1. In7N3As3Sb (Imm2), -2.4% uniaxial strain along [001], other dimensions held: GGA-PBEsol calculated bandgap 0.00 eV
2. B5P2AsBi2 (C2, No. 5), under 10 GPa pressure: evGW0@r2SCAN calculated bandgap 1.54 eV
3. YRh2GaBC (Fmm2, No. 42): HSE calculated bandgap 0.00 eV
4. KNa2Sb (Fm-3m, No. 225): GW (G0W0 from PBE) calculated bandgap 1.59 eV; vs lab value: band gap 1.0 eV
5. CsClF6 (R-3): TASK calculated bandgap 3.98 eV
6. PdS2Cl6 (P-1, No. 2): PBEsol+DMFT calculated bandgap 1.64 eV
7. AlB4N5 (I-4, No. 82), (001) biaxial strain, ε = +1.5%: vdW-DF2 calculated bandgap 4.48 eV
8. ZrNiP (P63/mmc): HSE calculated bandgap 0.00 eV
9. Mo2Si3C5 (R3m, No. 160), -1.5% [0001] uniaxial strain, lateral dimensions fixed: vdW-DF3-opt1 calculated bandgap 0.00 eV
10. Cu2GaBS4 (I-4, No. 82), under uniaxial strain of +4.5% in the [100] direction: HSE calculated bandgap 2.95 eV
11. Y2PdAuAl4 (Amm2, No. 38): GGA-PBEsol calculated bandgap 0.00 eV
12. Ca2La2Zn (Cmcm): GGA-PBEsol calculated bandgap 0.00 eV
13. Sr2GeTe2F2 (P-4m2, No. 115): LC-ωPBE calculated bandgap 5.42 eV
14. VSbO5 (C2/c): LMBJ calculated bandgap 3.12 eV
15. MnPt2Ga (Fm-3m, No. 225): HSEsol calculated bandgap 0.00 eV
16. cubic inverse perovskite Ca3GeO, under uniaxial strain of +0.75% in the [001] direction: WC calculated bandgap 0.00 eV; vs lab value: Ca3GeO (Imma): optical gap 0.8 eV (from a Tauc plot for a direct gap, at room temperature, by diffuse reflectance, on a pressed powder)